{"compound": "NaH₃N₃C₃O₃Cl", "space_group": "R3m", "system": "-2.25% biaxial strain in the (0001) plane", "method": "r²SCAN+D4", "remark": "without LO-TO splitting", "highest Γ-point phonon frequency [1/cm]": 3274}
{"compound": "GeBiTe₂Se", "space_group": "C2", "system": "+1% biaxial strain in the (001) plane, other dimensions held", "method": "rVV10", "remark": "without LO-TO splitting", "highest Γ-point phonon frequency [1/cm]": 271}
{"compound": "BaCuZnSn", "space_group": "R3m", "system": "on the lattice of BaCuZnAl", "method": "SevenNet-0 (machine-learned potential)", "remark": "without LO-TO splitting", "highest Γ-point phonon frequency [1/cm]": 191}
{"compound": "Ta₈Al", "space_group": "I4/mmm", "system": "-1% biaxial strain in the (001) plane", "method": "DFT (PBEsol)", "remark": "without LO-TO splitting", "highest Γ-point phonon frequency [1/cm]": 313}
{"compound": "Ca2LuWO6", "space_group": "C2/m", "system": "on the lattice of Sr2LuWO6", "method": "r2SCAN meta-GGA", "remark": "without LO-TO splitting", "highest Γ-point phonon frequency [1/cm]": 743}
{"compound": "Hf₂ZrGeO₈", "space_group": "I-4", "method": "HSE06 hybrid DFT", "remark": "without LO-TO splitting", "highest Γ-point phonon frequency [1/cm]": 780}
{"compound": "Cd₃N₂", "space_group": "P-3m1", "method": "r2SCAN meta-GGA", "remark": "without LO-TO splitting", "highest Γ-point phonon frequency [1/cm]": 336}
{"compound": "Lu₂C₃N₆", "space_group": "C2/m", "method": "PET-OMAD-S (machine-learned potential)", "remark": "without LO-TO splitting", "highest Γ-point phonon frequency [1/cm]": 2062, "lab value": "Lu2C3N6 (R-3c): highest zone-centre phonon 2080 cm⁻¹ (infrared)"}
{"compound": "NbCuSn", "space_group": "P6₃/mmc", "method": "PET-OMAD-S (machine-learned potential)", "remark": "without LO-TO splitting", "highest Γ-point phonon frequency [1/cm]": 216}
{"compound": "InAlB2P4", "space_group": "Pmm2", "system": "at 7.5 GPa", "method": "DFT (PBEsol)", "remark": "without LO-TO splitting", "highest Γ-point phonon frequency [1/cm]": 683}
{"compound": "Sc3As2S", "space_group": "Immm", "system": "at 5 GPa", "method": "PET-MAD-S 1.6 (machine-learned potential)", "remark": "without LO-TO splitting", "highest Γ-point phonon frequency [1/cm]": 292}
{"compound": "Au₂Ag₃", "space_group": "R-3m", "system": "on the lattice of Ni2Ag3", "method": "DFT (PBEsol)", "remark": "without LO-TO splitting", "highest Γ-point phonon frequency [1/cm]": 265}
{"compound": "MgZr₃Pt₂PdAl₂", "space_group": "Amm2", "method": "PET-OMat-S (machine-learned potential)", "remark": "without LO-TO splitting", "highest Γ-point phonon frequency [1/cm]": 309}
{"compound": "RhPt₂Sn", "space_group": "P4/mmm", "method": "r2SCAN meta-GGA", "remark": "without LO-TO splitting", "highest Γ-point phonon frequency [1/cm]": 200}
{"compound": "SrCaCdAsSb", "space_group": "Cmc21", "method": "MACE-MPA-0 (machine-learned potential)", "remark": "without LO-TO splitting", "highest Γ-point phonon frequency [1/cm]": 200}
{"compound": "Sn₂PtS₄Se₂", "space_group": "C2/m", "system": "-1% biaxial strain in the (100) plane", "method": "PET-OMat-S+D3(BJ) (machine-learned potential)", "remark": "without LO-TO splitting", "highest Γ-point phonon frequency [1/cm]": 329}